Within HSEsol, AlCu3O6Rh2 (C2/m) is found to have a calculated band gap of 2.57 eV. As measured, CoSe2 (Pa-3) has a band gap of 0 eV (pyrite, a metal, no gap). pyrite-type CoSe2 was studied in PBEsol, where its calculated band gap equals 0.00 eV. Hg2STe (P3m1) (same cell size and shape as Cd2STe) was studied in LDA, where its calculated band gap equals 0.00 eV. Experimentally, NiSbSc (F-43m) has a band gap of 0.38 eV (Arrhenius fit of resistivity). half-Heusler NiSbSc (F-43m) was studied in LDA+SOC, where its calculated band gap equals 0.25 eV. Measurements on AsB (F-43m) at ambient pressure find a band gap of 1.8 eV (approximate value). cubic AsB (at 8 gigapascals) was studied in PBEsol, where its calculated band gap equals 1.04 eV. Within HSE06@PBE, KS3Br (R3m) is found to have a calculated band gap of 2.80 eV. antifluorite Rb2Se (Fm-3m) was studied in PBEsol+SOC, where its calculated band gap equals 1.73 eV. As measured, AgInS2 (I-42d) has a band gap of 1.9 eV (chalcopyrite, direct, at unspecified low temperature, electroreflectance). chalcopyrite AgInS2 (I-42d) was studied in PBE0@PBE, where its calculated band gap equals 2.08 eV. As measured, unstrained InP (sphalerite, F-43m) has a band gap of 1.35 eV (at Γ). Within GW (G0W0 from PBE), ZB InP (-1.5% axial strain along [111] at fixed cross-section) is found to have a calculated band gap of 1.32 eV. In experiments on BeTe (zincblende, F-43m) at ambient pressure, the band gap is 2.7 eV. B3 BeTe (at 4 gigapascals) was studied in LDA, where its calculated band gap equals 1.59 eV. In the lab, Al0.75Ga0.25N (alloy, wurtzite, P63mc) shows a band gap of 5.25 eV (film, 300 K, deep-UV photoluminescence). Al3GaN4 (P-4m2) was studied in LDA, where its calculated band gap equals 3.21 eV. Experimentally, CdSe (phase not stated) has a band gap of 1.74 eV (bulk material). B1 CdSe was studied in PBEsol+SOC, where its calculated band gap equals 0.00 eV. AlBP2 (R3m) ((11-20) in-plane biaxial strain of -0.5%) was studied in PBE, where its calculated band gap equals 0.58 eV. Experiment gives CMo (phase not stated) at ambient pressure a band gap of 0 eV (a metal, no gap). WC-type CMo (at 2.5 gigapascals) was studied in r2SCAN, where its calculated band gap equals 0.00 eV. Br2Hf (Fm-3m) was studied in AM05, where its calculated band gap equals 0.00 eV. Within GW (G0W0 from PBEsol), cristobalite-type BAsO4 (I-4) (+0.5% biaxial strain in the (001) plane) is found to have a calculated band gap of 7.68 eV.